With PET-OMat-S (machine-learned potential), we obtain for the Ta-Au compound TaAu5 in No. 189 a bulk modulus of 165 GPa. Calculations on ordered K2LiAl0.5Ga0.5P2 in No. 23 (P = 8 GPa) with HSE06 yield a lattice constant a of 5.815 Å, a lattice constant b of 5.797 Å, a lattice constant c of 13.88 Å, a density of 2.775 g/cm³, a mean distance to the nearest neighbour of 2.636 Å and a shortest distance from Ga to its first shell of neighbours of 2.376 Å. With HSE06, we obtain for the Nb-Ta-Au compound Nb2TaAu2 in No. 139 a bulk modulus of 197 GPa. With HSE06, we obtain for iron oxide (Fe4O5) in No. 63 (remark: not the ground state) a density of states within about 0.4 eV of the Fermi level of 0.130 states/eV per atom, a spin polarisation near the Fermi level of -100 % and a largest spin moment on one atom of 4.039 μB. Calculations on magnesium cadmium zinc oxide (Mg2CdZn4O7) in No. 160 (uniaxial strain ε = -1.5% along [0001]) with r2SCAN yield an electron effective mass of 0.24 electron masses. Calculations on the Pd-Co compound Pd3Co in No. 194 with mBEEF yield a magnetic moment of 0.79 μB per atom. When Pd3Co (phase not stated) is measured, the saturation moment per atom is 0.85 μB (extrapolated to 0 K and infinite field, magnetic induction). Calculations on cesium sodium bismuth bromide (Cs2NaBiBr6) in No. 225 with HSE06 yield a volume of 38.5 Å³ per atom. With r2SCAN, we obtain for SrAg2SiO3Se in No. 1 a hole mass (harmonic mean over directions) of 0.843 m_e. With PBEsol, we obtain for ruthenium cobalt silicide (Ru6CoSi7) in No. 123 a bulk modulus of 270 GPa. Calculations on the V-Cu-Ni compound V2Cu5Ni in No. 115 with r2SCAN yield a reflectance at 589 nm of 50.43 %, a refractive index at 589 nm of 3.622, an extinction coefficient at 589 nm of 2.804, a refractive index at 193 nm of 1.616 and an extinction coefficient at 193 nm of 1.173. Calculations on the Sc-Ru-Pd compound Sc2RuPd in No. 225 with vdW-DF-C09 yield a volume of 16.5 Å³ per atom. With HISS+SOC, we obtain for the Mg-Nb-Au compound Mg3NbAu4 in No. 123 ((001)-plane biaxial strain: -1%) a computed band gap of 0.00 eV. Calculations on indium silver antimonide (In2AgSb) in No. 38 with RPA@r2SCAN (remark: doubtful: it includes the strain energy of another functional's geometry) yield a formation energy of 0.07 eV per atom. Calculations on C20H14F4O4 in No. 2 (P = 2 GPa) with CHGNet 0.3.0+D3(BJ) (machine-learned potential) yield a volume of 8.4 Å³ per atom. As measured, C20H14F4O4 (P-1) at ambient pressure has a volume of 10.56 Å³/atom (203 K, diffraction). Calculations on LaCo2Ge2 in I4/mmm with PET-OMat-S (machine-learned potential) yield a lowest optical phonon at the zone centre (negative if imaginary) of 123.4 cm⁻¹. Calculations on the Pd-Zn compound Pd5Zn in No. 123 with PET-OMAD-S (machine-learned potential) yield a volume of 14.3 Å³ per atom. With PET-OMat-S (machine-learned potential), we obtain for Ni3Al in I4/mmm a volume of 11.3 Å³ per atom. Calculations on the Ti-Ru-Ni-Al compound Ti4Ru2NiAl9 in No. 99 (uniaxial strain ε = +2% along [001]) with HISS yield a volume of 14.7 Å³ per atom. With LDA, we obtain for copper mercury thallium telluride (CuHgTlTe3) in No. 8 a volume of 31.4 Å³ per atom. With mTASK, we obtain for barium nickel bismuth oxide (BaNiBiO6) in No. 149 a density of states within about 0.2 eV of the Fermi level of 0.770 states/eV per atom, a spin polarisation near the Fermi level of -99.81 % and a largest spin moment on one atom of 0.146 μB. With HSE06, we obtain for the Ni-Cu-Al compound Ni2CuAl4 in No. 166 a density of states within about 0.2 eV of the Fermi level of 0.370 states/eV per atom. With PBEsol, we obtain for vanadium tungsten silicide (VW2Si6) in No. 71 (uniaxial strain ε = +0.8% along [100]) a density of states within about 0.2 eV of the Fermi level of 0.301 states/eV per atom, an energy relative to the unstrained cell of 0.664 meV/atom and a uniaxial stress, positive in tension of 2.110 GPa. Calculations on RhPt2AlGa in Cmmm (-1.2% biaxial strain in the (100) plane) with PBEsol yield a volume of 14.3 Å³ per atom. Calculations on Li6UO6 (hexalithium uranate) in No. 166 ((0001)-plane biaxial strain: +1%) with r2SCAN+D4 yield a volume of 11.5 Å³ per atom. In experiments on unstrained Li6UO6 (R-3m), the volume is 11.35 Å³/atom (diffraction).